First-principles data

With HSE, we obtain for C12H13Br2OP (space group Cc, No. 9) a computed band-gap energy of 4.53 eV.
With r²SCAN, we obtain for Pd2SnSb (space group Pmma, No. 51) a real part of the dielectric function at 633 nm of -13 and an ε″(633 nm) of 17.
With r2SCAN+rVV10, we obtain for Rb2NaAcCl6 (space group P21/c, No. 14) a Na–Cl nearest-neighbor distance of 2.75 angstrom, an Ac–Cl nearest-neighbor distance of 2.86 angstrom and a Rb–Cl nearest-neighbor distance of 3.27 angstrom.
Calculations on SrRuZnP (space group P4/nmm, No. 129) with r²SCAN yield an interband ε_2 at 3 eV of 7.5 and an interband ε_2 at 5 eV of 5.6.
With r2SCAN+rVV10, we obtain for Ba2Sr4Sb3O2 (space group I4/mmm, No. 139) an occupation n_2p per O atom of 5.4 and a centroid of the occupied O 2p PDOS (E_F = 0) of -2.15 eV.
With r2SCAN+rVV10, we obtain for La3PN (space group P21/m, No. 11) a B_0 of 40 GPa.
With r2SCAN+rVV10, we obtain for Ba6AuN3 (space group P21/m, No. 11) a computed band gap in the presence of spin-orbit coupling of 0.00 eV.
Calculations on Ho3CuSiS7 (space group P63, No. 173) with r²SCAN yield an occupation n_5d per Ho atom of 1.8, an occupation n_3d per Cu atom of 9.7, a VBM-referenced center of mass of the occupied Cu 3d partial DOS of -1.83 eV, an occupation n_3p per Si atom of 2.2, an occupation n_3p per S atom of 4.7 and a VBM-referenced center of mass of the occupied S 3p partial DOS of -2.85 eV.
With r2SCAN with spin–orbit coupling, we obtain for TaFeRhIr (space group I-4m2, No. 119) a m_L(Fe) with spins along the c direction of 0.083 Bohr magnetons and a Fe orbital magnetic moment (spin quantization axis along a) of 0.061 Bohr magnetons.
Calculations on La5YIn3 (space group P63/mcm, No. 193) with r²SCAN yield an yttrium electric field gradient (V_zz) of -3.12 ×10²¹ V/m², a η_Q(Y) of 0.00, an indium electric field gradient (V_zz) of 1.18 ×10²¹ V/m², a η_Q(In) of 0.12, a magnitude of the In quadrupole coupling constant of 22.0 MHz and a highest pure quadrupole resonance frequency of indium of 3.66 MHz.
With r²SCAN, we obtain for PuRuB4 (space group Pbam, No. 55) an occupation n_6d per Pu atom of 2.4, a centroid of the occupied Pu 6d PDOS (E_F = 0) of -4.71 eV, an occupation n_5f per Pu atom of 5.2, a centroid of the occupied Pu 5f PDOS (E_F = 0) of -1.12 eV, an occupation n_4d per Ru atom of 6.9 and a centroid of the occupied Ru 4d PDOS (E_F = 0) of -3.34 eV.
Calculations on Ba2TaMoN5 (space group Cmc21, No. 36) with r²SCAN yield an elastic constant C11 of 224 GPa, an elastic constant C12 of 69.2 GPa, an elastic constant C13 of 40.4 GPa, an elastic constant C22 of 109 GPa, an elastic constant C23 of 84.4 GPa and an elastic constant C33 of 114 GPa.
Calculations on RbPtF6 (space group P-1, No. 2) with r²SCAN yield a Pt–F nearest-neighbor distance of 1.88 angstrom and a Rb–F nearest-neighbor distance of 2.90 angstrom.
With r²SCAN, we obtain for Ba8Pt3Si43 (space group R32, No. 155) a density of states at the Fermi energy including spin-orbit interaction of 0.23 per eV per atom.
Calculations on K2HgZnAs2 (space group P-6m2, No. 187) with r2SCAN+rVV10 yield a cell volume per atom of 27.6 A^3/atom.
With r²SCAN, we obtain for PmAg2PuO6 (space group R-3) a formation energy per atom of -2.04 eV/atom.
With r²SCAN, we obtain for BaPdAuGa2 (space group P4/nmm, No. 129) an occupation n_5p per Ba atom of 5.9, a centroid of the occupied Ba 5p PDOS (E_F = 0) of -13.47 eV, an occupation n_4d per Pd atom of 9.4, a centroid of the occupied Pd 4d PDOS (E_F = 0) of -3.22 eV, an occupation n_5d per Au atom of 9.6 and a centroid of the occupied Au 5d PDOS (E_F = 0) of -4.86 eV.
Calculations on Mn2Pt9Ga (space group P4/mmm, No. 123) with r²SCAN yield an occupation n_4p per Ga atom of 2.2 and a centroid of the occupied Ga 4p PDOS (E_F = 0) of -5.02 eV.
With r²SCAN, we obtain for YFe2B2 (space group P-1, No. 2) an elastic constant C44 of 63.0 GPa, an elastic constant C55 of 119 GPa, an elastic constant C66 of 70.9 GPa, an elastic constant C14 of 11.3 GPa, an elastic constant C15 of 12.1 GPa and an elastic constant C16 of -24.8 GPa.
Calculations on CeCuSe2 (space group P21/c, No. 14) with r²SCAN yield a computed direct gap E_g^dir of 0.63 eV.
With HSE, we obtain for β-ferrous sulfate a computed direct gap E_g^dir of 4.25 eV.
With r²SCAN, we obtain for Ni2SbTe (space group P-6m2) an interband ε_2 at 3 eV of 11 and an interband ε_2 at 5 eV of 8.0.
With r2SCAN+rVV10, we obtain for chrysene (C18H12) an electron DOS mass m_de of 1.7 mₑ, a N_C (300 K) of 5.7e+19 cm^-3, a CB1–CB2 separation of 0.08 eV, a hole effective mass m_p* of 2.5 mₑ, a m_dh* of 2.2 mₑ and an effective valence band density of states (300 K) of 8.4e+19 cm^-3.
With r2SCAN+U, we obtain for sodium tetrachlorocobaltate (space group Pnma, No. 62) a band gap pressure coefficient of -34.7 meV/GPa, a computed slope of E_g versus the natural logarithm of volume of 0.65 eV, a computed V(∂E_g^dir/∂V) of 0.65 eV, a volume dependence of the magnetic moment, ∂ln m/∂ln V of 0.00 and a bulk modulus of 18.8 GPa.
With r2SCAN+rVV10, we obtain for germanium telluride (space group R-3m, No. 166) a bulk/shear modulus ratio of 1.32, a longitudinal acoustic velocity of 3.12 km s⁻¹, a transverse wave speed c_T of 1.91 km s⁻¹, a mean sound velocity v_m of 2.11 km s⁻¹, a Debye temperature of 206 K and a glass limit of κ_lat of 0.41 W/m·K. In experiments on GeTe (R3m), the longitudinal speed of sound is 3.3 km/s (polycrystal, resonant ultrasound spectroscopy), the transverse speed of sound is 1.74 km/s (polycrystal, 300 K, resonant ultrasound), the mean speed of sound is 2.19 km/s (polycrystal, 295 K, ultrasonic pulse-echo) and the Debye temperature is 166 K (calorimetric, from liquid-helium-range heat capacity).
Calculations on LaAm3N4 (space group Cmmm, No. 65) with r²SCAN yield an interband ε_2 at 0.5 eV of 33, an interband ε_2 at 0.75 eV of 20, an interband ε_2 at 1 eV of 13, an interband ε_2 at 1.25 eV of 8.7, an interband ε_2 at 1.5 eV of 6.1 and an interband ε_2 at 2 eV of 6.3.
With r²SCAN, we obtain for Sr2Rh5Zn12 (space group R-3m, No. 166) a mean Bader effective charge Q_B of Sr of 1.34 e, a mean Bader effective charge Q_B of Rh of -0.62 e and a mean Bader effective charge Q_B of Zn of 0.03 e.
Calculations on KGdW2O8 (space group C2/c) with r²SCAN yield an elastic constant C46 of -15.2 GPa.
Calculations on C14H15IO4S (space group P-1) with r2SCAN with spin–orbit coupling yield a valence-band spin-splitting energy of 0.00 meV, a spin-splitting parameter α of the valence band of 0.00 eV Å, a spin splitting Δ_CB of 0.00 meV and a CB spin-splitting coefficient α of 0.00 eV Å.
Calculations on C22H27Cl2NPb (space group C2, No. 5) with r2SCAN+rVV10 yield a B_0 of 13 GPa.
With r²SCAN, we obtain for HfTiBi (space group Pnma, No. 62) a formation energy per atom of -0.20 eV/atom.
Calculations on RbCaH2F (space group P4/mmm, No. 123) with r²SCAN yield an electron DOS mass m_de of 0.52 mₑ, a N_C (300 K) of 9.3e+18 cm^-3, a CB1–CB2 separation of 1.86 eV, a hole effective mass m_p* of 1.3 mₑ, a m_dh* of 2.2 mₑ and an effective valence band density of states (300 K) of 8.2e+19 cm^-3.